DFT results

orthorhombic PH₂F₃ (#63), under 2 GPa pressure | HSE06+D3 | length of lattice vector a 5.537 Å | unit-cell parameter c 5.971 Å | D_calc 2.393 g/cm^3 | average nearest-neighbor distance ⟨d_NN⟩ 1.494 Å | shortest H–X distance (X in the first shell) 1.377 Å | maximum distance from H to its first-shell neighbors 1.377 Å
Ni6SnAs (P4/mmm) | r2SCAN meta-GGA | length of lattice vector a 3.624 Å | unit-cell parameter c 7.218 Å | D_calc 9.559 g/cm^3 | average nearest-neighbor distance ⟨d_NN⟩ 2.508 Å
tetragonal gallium arsenide (#136), (001) in-plane biaxial strain of +1.2% | HSE06 hybrid DFT | length of lattice vector a 7.026 Å | unit-cell parameter c 3.997 Å | D_calc 4.870 g/cm^3 | average nearest-neighbor distance ⟨d_NN⟩ 2.455 Å | shortest Ga–X distance (X in the first shell) 2.455 Å | maximum distance from Ga to its first-shell neighbors 2.505 Å [measured: unstrained GaAs (F-43m): density = 5.3 g/cm³ (298 K)]
hexagonal TaRuCo intermetallic (#194), -3% [0001] uniaxial strain | r2SCAN meta-GGA | length of lattice vector a 4.256 Å | unit-cell parameter c 5.125 Å | D_calc 14.08 g/cm^3 | average nearest-neighbor distance ⟨d_NN⟩ 2.492 Å | shortest Co–X distance (X in the first shell) 2.457 Å | maximum distance from Co to its first-shell neighbors 2.771 Å
rhombohedral ordered In₀.₅Al₀.₅Sb (#160), (0001) in-plane biaxial strain of +1.5% | r2SCAN meta-GGA | length of lattice vector a 4.569 Å | unit-cell parameter c 21.89 Å | D_calc 4.850 g/cm^3 | average nearest-neighbor distance ⟨d_NN⟩ 2.729 Å | shortest Sb–X distance (X in the first shell) 2.672 Å | maximum distance from Sb to its first-shell neighbors 2.841 Å
SrTa2O6 (P4/mmm) | r2SCAN meta-GGA | length of lattice vector a 3.939 Å | unit-cell parameter c 7.981 Å | D_calc 7.315 g/cm^3 | average nearest-neighbor distance ⟨d_NN⟩ 2.050 Å | shortest distance between tantalum and a neighbouring atom 1.912 Å
trigonal ordered Mg₀.₂₅Zn₀.₇₅Se₀.₇₅Te₀.₂₅ (#156), (112̄0) in-plane biaxial strain of +0.5% | HSE06 hybrid DFT | length of lattice vector a 4.166 Å | unit-cell parameter c 13.67 Å | D_calc 4.747 g/cm^3 | average nearest-neighbor distance ⟨d_NN⟩ 2.514 Å | shortest Se–X distance (X in the first shell) 2.476 Å | maximum distance from Se to its first-shell neighbors 2.599 Å
orthorhombic ordered Hf₀.₅Ti₀.₅Nb₄ (#65), (010) in-plane biaxial strain of +1.5% | DFT (PBEsol) | length of lattice vector a 4.714 Å | b-axis length 22.85 Å | unit-cell parameter c 3.316 Å | D_calc 9.014 g/cm^3 | average nearest-neighbor distance ⟨d_NN⟩ 2.786 Å | shortest Nb–X distance (X in the first shell) 2.741 Å
hexagonal WMo₅C₆ (tungsten molybdenum carbide) (#187) | DFT (PBEsol) | length of lattice vector a 2.892 Å | unit-cell parameter c 16.86 Å | D_calc 10.00 g/cm^3 | average nearest-neighbor distance ⟨d_NN⟩ 2.182 Å
full-Heusler MgPd₂Sb | r2SCAN meta-GGA | length of lattice vector a 6.489 Å | D_calc 8.725 g/cm^3 | average nearest-neighbor distance ⟨d_NN⟩ 2.810 Å [measured: a = 6.452 Å (full Heusler (MnCu2Al type), 300 K, powder XRD)]
orthorhombic Ti₃B₄ (titanium boride) (#71) | r2SCAN meta-GGA | length of lattice vector a 3.032 Å | b-axis length 3.258 Å | unit-cell parameter c 13.72 Å | D_calc 4.579 g/cm^3 | average nearest-neighbor distance ⟨d_NN⟩ 2.018 Å [measured: a = 3.259, b = 13.73, c = 3.032 Å (powder X-ray diffraction, on the paper's own axes), density = 4.56 g/cm³ (orthorhombic, theoretical (X-ray) density)]
tetragonal YCu₂Si₂ (yttrium copper silicide) (#139) | r2SCAN meta-GGA | length of lattice vector a 3.961 Å | unit-cell parameter c 9.928 Å | D_calc 5.803 g/cm^3 | average nearest-neighbor distance ⟨d_NN⟩ 2.496 Å
orthorhombic Ca₂Mg₂AsS₂Cl (#44) | r2SCAN meta-GGA | length of lattice vector a 5.480 Å | b-axis length 5.689 Å | unit-cell parameter c 11.21 Å | D_calc 2.882 g/cm^3 | average nearest-neighbor distance ⟨d_NN⟩ 2.671 Å
tetragonal Y₂PdAg intermetallic (#123), (110) in-plane biaxial strain of -2% | r2SCAN meta-GGA | length of lattice vector a 3.549 Å | unit-cell parameter c 7.047 Å | D_calc 7.342 g/cm^3 | average nearest-neighbor distance ⟨d_NN⟩ 3.000 Å | shortest Ag–X distance (X in the first shell) 3.074 Å | maximum distance from Ag to its first-shell neighbors 3.549 Å
orthorhombic CaCuIn₂ intermetallic (#63), under 1 GPa pressure | r2SCAN meta-GGA | length of lattice vector a 4.399 Å | b-axis length 10.71 Å | unit-cell parameter c 7.391 Å | D_calc 6.359 g/cm^3 | average nearest-neighbor distance ⟨d_NN⟩ 2.771 Å | shortest In–X distance (X in the first shell) 2.687 Å [measured: CaCuIn2 (Cmcm): a = 4.442, b = 10.68, c = 7.449 Å (diffraction, on the paper's own axes)]
monoclinic Ti₂CuAl₃ intermetallic (#10) | r2SCAN meta-GGA | length of lattice vector a 3.865 Å | b-axis length 3.864 Å | unit-cell parameter c 6.344 Å | D_calc 4.420 g/cm^3 | average nearest-neighbor distance ⟨d_NN⟩ 2.733 Å | average bond length from Cu to its 12 closest atoms 2.755 Å
RbICl2 (R-3m) | HSE06 hybrid DFT | length of lattice vector a 6.275 Å | unit-cell parameter c 12.43 Å | D_calc 3.330 g/cm^3 | average nearest-neighbor distance ⟨d_NN⟩ 2.818 Å
rhombohedral ordered GaP₀.₄As₀.₄Sb₀.₂ (#160), under 3 GPa pressure | r2SCAN meta-GGA | length of lattice vector a 3.960 Å | unit-cell parameter c 48.63 Å | D_calc 5.146 g/cm^3 | average nearest-neighbor distance ⟨d_NN⟩ 2.390 Å | shortest Ga–X distance (X in the first shell) 2.322 Å | maximum distance from Ga to its first-shell neighbors 2.605 Å
N (Cmcm) | HSE06+D3 (remark: doubtful: two programs disagree under rev-vdW-DF2) | length of lattice vector a 4.684 Å
tetragonal W₄C₃ (tungsten carbide) (#139) | r2SCAN meta-GGA | length of lattice vector a 4.319 Å | unit-cell parameter c 8.471 Å | D_calc 16.21 g/cm^3 | average nearest-neighbor distance ⟨d_NN⟩ 2.136 Å
HgO (P3221), +1.6% uniaxial strain along [0001] | HSE06+D3 | length of lattice vector a 3.660 Å | unit-cell parameter c 8.994 Å | D_calc 10.34 g/cm^3 | mean ε_trans -0.344 % [measured: unstrained HgO (P3121): a = 3.577, c = 8.681 Å (diffraction); unstrained HgO (trigonal, P3121): density = 11.14 g/cm³]
tetragonal MnGaSi (manganese gallium silicide) (#139), (001) in-plane biaxial strain of -2% | r2SCAN meta-GGA | length of lattice vector a 2.882 Å | unit-cell parameter c 18.58 Å | D_calc 6.575 g/cm^3 | average nearest-neighbor distance ⟨d_NN⟩ 2.375 Å | shortest Si–X distance (X in the first shell) 2.300 Å | maximum distance from Si to its first-shell neighbors 2.882 Å
rhombohedral NaLi₂BiBr₆ (sodium lithium bismuth bromide) (#146) | HSE06 hybrid DFT | length of lattice vector a 7.137 Å | unit-cell parameter c 19.46 Å | D_calc 4.207 g/cm^3 | average nearest-neighbor distance ⟨d_NN⟩ 2.729 Å
monoclinic WTlOBr₄ (#12), (100) in-plane biaxial strain of -0.8% | r2SCAN+rVV10 | length of lattice vector a 13.04 Å | b-axis length 3.752 Å | unit-cell parameter c 7.713 Å | D_calc 6.697 g/cm^3 | average nearest-neighbor distance ⟨d_NN⟩ 2.443 Å | shortest Tl–X distance (X in the first shell) 3.282 Å
tetragonal Cu₂ZnBr₄ (copper zinc bromide) (#111), under 3 GPa pressure | HSE06 hybrid DFT | length of lattice vector a 5.546 Å | unit-cell parameter c 5.431 Å | D_calc 5.090 g/cm^3 | average nearest-neighbor distance ⟨d_NN⟩ 2.415 Å | shortest Br–X distance (X in the first shell) 2.410 Å | maximum distance from Br to its first-shell neighbors 2.430 Å
orthorhombic Al₃PAsSb (#20), under 1.5 GPa pressure | r2SCAN meta-GGA | length of lattice vector a 5.747 Å | b-axis length 17.13 Å | unit-cell parameter c 5.736 Å | D_calc 3.631 g/cm^3 | average nearest-neighbor distance ⟨d_NN⟩ 2.429 Å | shortest As–X distance (X in the first shell) 2.457 Å
tetragonal BiGaO₂S (#99) | r2SCAN meta-GGA | length of lattice vector a 3.780 Å | unit-cell parameter c 5.647 Å | D_calc 7.053 g/cm^3 | average nearest-neighbor distance ⟨d_NN⟩ 2.119 Å
orthorhombic ordered Ba₀.₅Ca₀.₅PtO₃ (#38) | r2SCAN meta-GGA | length of lattice vector a 7.649 Å | b-axis length 3.211 Å | unit-cell parameter c 10.26 Å | D_calc 8.742 g/cm^3 | average nearest-neighbor distance ⟨d_NN⟩ 2.123 Å
TiAgAu (I4mm) | r2SCAN meta-GGA | length of lattice vector a 3.415 Å | unit-cell parameter c 8.684 Å | D_calc 11.57 g/cm^3 | average nearest-neighbor distance ⟨d_NN⟩ 2.802 Å
rhombohedral Rb₃MoO₃F₃ (#146) | HSE06 hybrid DFT | length of lattice vector a 6.503 Å | unit-cell parameter c 15.91 Å | D_calc 3.910 g/cm^3 | average nearest-neighbor distance ⟨d_NN⟩ 2.173 Å
GeSi3 (P-6m2), -1% biaxial strain in the (0001) plane | r2SCAN meta-GGA | length of lattice vector a 3.827 Å | unit-cell parameter c 12.82 Å | D_calc 3.204 g/cm^3 | average nearest-neighbor distance ⟨d_NN⟩ 2.354 Å | shortest Si–X distance (X in the first shell) 2.347 Å | maximum distance from Si to its first-shell neighbors 2.409 Å
Pd3FeCu2 (P4/mmm) | r2SCAN meta-GGA | length of lattice vector a 3.042 Å | unit-cell parameter c 8.724 Å | D_calc 10.33 g/cm^3 | average nearest-neighbor distance ⟨d_NN⟩ 2.589 Å